Simulation summary

crystal & space group & case & theory & remark & result & measured \\
\hline
cubic CdF$_6$Nb & Fm-3m & - & PBEsol & - & volume 18.4 Å³ per atom & - \\
monoclinic Bi$_2$Ni$_2$P$_2$Pd$_2$Zr$_3$ & Pm & - & TASK & - & calculated energy band gap 0.00 eV & - \\
cubic Cl$_4$Cs$_3$Rb & Im-3m & - & rev-vdW-DF2 & without LO-TO splitting & highest phonon wavenumber at q = 0 (without LO–TO splitting) 133 1/cm & - \\
rhombohedral BiLi & R-3m & - & LDA & - & volume 22.6 Å³ per atom & - \\
triclinic C$_{20}$H$_{12}$N$_4$NiS$_8$ & P-1 & pressure: 2 GPa & r2SCAN+D3(BJ) & - & volume 11.1 Å³ per atom & C20H12N4NiS8 (P-1) at ambient pressure: volume = 13.13 Å³/atom (293 K, diffraction) \\
WMo5N3 & P3m1 & - & r²SCAN & - & unit cell dimension a 2.879 Å; lattice parameter c 15.01 Å; density ρ 10.88 g/cc; average nearest-neighbour interatomic distance 2.147 Å & - \\
Ta2Co3NiSi6 & R3m & at 9 GPa & r²SCAN & - & unit cell dimension a 3.771 Å; lattice parameter c 38.63 Å; density ρ 8.019 g/cc; average nearest-neighbour interatomic distance 2.281 Å; minimum distance from Ni to its nearest neighbors 2.306 Å; d$_{max}$ from Ni to its first coordination shell 2.316 Å & - \\
trigonal Al$_2$As$_3$Ga & P3m1 & +1.2% (0001) biaxial strain & HSE06 & - & conduction-band effective mass 0.11 m_e & - \\
trigonal AsRh$_3$Zn$_2$ & P-3m1 & - & PBEsol+SOC & - & density of states within about 0.2 eV of the Fermi energy 0.398 states/eV per atom & - \\
tetragonal AsCs$_2$Eu$_2$Sb & P4mm & - & SevenNet-0 (machine-learned potential) & doubtful: it relaxed to a cell whose proportions differ from the given one's by over 8% & ΔE$_f$ -0.79 eV atom⁻¹ & - \\
tetragonal Mg$_4$S$_2$SeTe & P4/mmm & - & PBEsol & - & median photon energy hν for optical transitions 5.432 eV & - \\
Mg4SnSiO8 & P3m1 & - & BLYP+D3 & - & directionally averaged hole effective mass (harmonic mean) 2.906 m_e & - \\
hexagonal FeHf$_2$N & P6$_3$/mmc & - & PET-OMat-S (machine-learned potential) & - & volume 14.4 Å³ per atom & - \\
hexagonal AgLaPb & P6$_3$mc & - & HSE06 & - & bulk modulus 61 GPa & - \\
monoclinic AlN$_4$ScY$_2$ & C2/m & - & PET-OMat-S+D3(BJ) (machine-learned potential) & - & ΔE$_f$ -1.68 eV atom⁻¹ & - \\
rock-salt GaP & Fm-3m & - & SCAN & - & density of states within about 0.2 eV of the Fermi energy 0.509 states/eV per atom; average v$_F$ 8.173 10⁵ m/s & - \\